crystal  symmetry  case  theory  remark  result  measured
PbSb2O6-type SrSb$_2$O$_6$  P$\bar{3}$1m, No. 162  -  PBEsol  -  frequency of the highest optical mode at Γ in the computed cell 647.6 cm⁻¹  -
BiSb$_3$Te$_6$  Cm, No. 8  free-standing 2D crystal, 1 layer thick  PBE+D3(BJ)  -  energy of cleavage 0.46 J/m²  -
RbAuSe  Cmcm, No. 63  neutral Rb-on-Au antisite defect, (001) biaxial strain ε = +1.5%, 24-atom cell, relative to the pure elements  PBEsol  -  energy of formation -0.24 eV  -
MgLu  -  (11$\bar{2}$0)-cut slab, thickness ≈ 10 Å  PBEsol  -  length of lattice vector a 5.509 Å; b 5.681 Å; mean nearest-neighbor separation 3.210 Å; thickness excluding van der Waals radii 8.276 Å  -
ordered YBiSe$_{1.5}$Te$_{1.5}$  Cm, No. 8  free-standing 2D crystal, N = 2 layers  LDA  doubtful  ionization potential 3.81 eV  -
Mo4SeS3Te4  -  Ta substituting for Mo (next to 2 S, 1 Se and 3 Te) in a sheet, 1 in 16  PET-OMat-S (machine-learned potential)  -  substitution energy -0.51 eV  -
Na$_{17}$CdSb$_6$  P$\bar{6}$2m, No. 189  -  LDA  doubtful  maximum local spin moment 0.000 Bohr magnetons  -
ordered Sb$_2$Se$_{1.5}$Te$_{1.5}$  -  free-standing 2D crystal  HSEsol  doubtful  conduction band minimum below the vacuum level 4.41 eV  -
BaPb  Cmcm, No. 63  -  PBEsol  -  length of lattice vector a 5.299 Å; b 12.68 Å; c-axis length 4.801 Å; mass per unit volume 7.094 g cm⁻³; mean nearest-neighbor separation 3.376 Å; minimum nearest-neighbour distance 3.107 Å  a = 5.29, b = 12.6, c = 4.78 Å (on the paper's own axes)
RbNaS$_3$  Cmc2$_1$, No. 36  -  PBEsol  -  ⟨ε$_∞$⟩ 4.067; directionally averaged long-wavelength refractive index 2.017  -
Ga$_2$Te$_3$  R$\bar{3}$m, No. 166  (11$\bar{2}$0) face, 8.1 Å thick layer  PBEsol  -  conduction band minimum below the vacuum level 4.50 eV  -
ordered Ga$_{0.5}$Al$_{1.5}$O$_3$  Cm, No. 8  N substituting for O (site 1 of 6), substitution level 1/18  r²SCAN+D3(BJ)  doubtful: it includes the strain energy of another functional's geometry  substitution energy 5.04 eV  -
γ-MoC  -  (11$\bar{2}$0) face, 4.3 Å thick layer  PBE  -  near-Fermi-level density of states (DOS, window half-width ≈ 0.2 eV) 0.696 states/eV per atom  -
K2SbNbO6  Pmm2  neutral Sb vacancy, 40-atom cell  r2SCAN  -  M$_{tot}$ per cell 5 Bohr magnetons; maximum local spin moment 0.727 Bohr magnetons  -
Mg$_2$TiSn$_3$O$_{10}$  Cm, No. 8  -  rigid-ion Morse (force field)  -  bulk modulus K 153 GPa  -
Pt$_3$Ag  Cmmm, No. 65  neutral missing Pt atom (site 1 of 2), 32-atom supercell at +0.5% (110) epitaxial strain  r²SCAN+SOC  -  near-Fermi-level density of states (DOS, window half-width ≈ 0.4 eV) 0.838 states/eV per atom  -
Li$_8$ZrO$_6$  R$\bar{3}$, No. 148  -  HSE06@PBE  -  computed largest energy gap near the Fermi level 6.997 eV; computed HOMO-LUMO gap 6.997 eV  -
In$_3$AsSb$_2$  P3m1, No. 156  (11$\bar{2}$0) face, 6.8 Å thick layer  PBE  -  ionization potential 4.69 eV  -
wurtzite AlN  P63mc  neutral Al vacancy, 36-atom cell  optB88-vdW  -  maximum local spin moment 0.619 Bohr magnetons  -
Fe2CoCu  Pmmm  -  EAM (force field)  -  arithmetic mean of the Voigt and Reuss shear moduli 40.45 GPa; isotropic Young's modulus in the Voigt–Reuss–Hill (VRH) scheme 110.1 GPa  -
rock salt HfC  -  (110) face, 8.1 Å thick layer  PBEsol  -  E$_{vac}$ − E$_F$ 3.75 eV  HfC (Fm-3m): work function = 4.63 eV
Lu$_2$Pd$_2$In  P4/mbm, No. 127  (100) face, 3.8 Å thick layer  optB88-vdW  doubtful: it includes the strain energy of another functional's geometry  surface energy σ 1.49 J/m²  -
NiAl  -  (110)-cut slab, thickness of about 12 Å, with substitution of the outermost Al by Sn  PBEsol  -  mean nearest-neighbor separation 2.463 Å; thickness excluding van der Waals radii 11.05 Å; minimum distance d$_{min}$ from a substitution site to any atom in the rest of the slab 2.548 Å  -
4H-Ag  -  (0001) face, 16.3 Å thick layer  LDA  -  near-Fermi-level density of states (DOS, window half-width ≈ 0.2 eV) 0.289 states/eV per atom  -
ordered SrZr$_{0.5}$Ti$_{0.5}$O$_3$  I4/m, No. 87  (100) face, 8.4 Å thick layer  PBEsol  -  mean nearest-neighbor separation 2.043 Å; z$_{max}$ − z$_{min}$ of the slab's atomic positions 7.643 Å; minimum nearest-neighbour distance 1.763 Å  -
Ni$_4$InSb  P$\bar{6}$m2, No. 187  (11$\bar{2}$0) face, 4.3 Å thick layer  LDA  -  near-Fermi-level density of states (DOS, window half-width ≈ 0.2 eV) 1.153 states/eV per atom  -
NiCu  P$\bar{6}$m2, No. 187  -  LDA  doubtful: it includes the strain energy of another functional's geometry  enthalpy of formation 0.02 eV/atom  -
ordered Hf$_{0.6}$Zr$_{0.4}$C  C2/m, No. 12  Sc substituting for Hf (site 2 of 2), substitution level 1/9  LDA  -  near-Fermi-level density of states (DOS, window half-width ≈ 0.4 eV) 0.172 states/eV per atom  -
Sn$_2$Si$_9$Ge  Fmm2, No. 42  -  HSE06  doubtful: it includes the strain energy of another functional's geometry  ΔH$_{mix}$ relative to SnSi$_3$ (Fmm2) and Si$_3$Ge (Fmm2) 4.369 meV atom⁻¹  -
In  I4/mmm, No. 139  (100) face, 8.4 Å thick layer  rev-vdW-DF2  -  surface energy σ 0.48 J/m²  In (I4/mmm): mean surface energy = 0.6 J/m²
ZrMoS$_4$  P$\bar{6}$m2, No. 187  Nb substituting for Mo, dopant: Nb, 25%  LDA (VWN)  -  near-Fermi-level density of states (DOS, window half-width ≈ 0.4 eV) 0.312 states/eV per atom  -
LaCoO$_3$  R$\bar{3}$c, No. 167  (11$\bar{2}$0) face, 8.1 Å thick layer  r2SCAN  doubtful: it includes the strain energy of another functional's geometry  surface energy σ 1.49 J/m²  -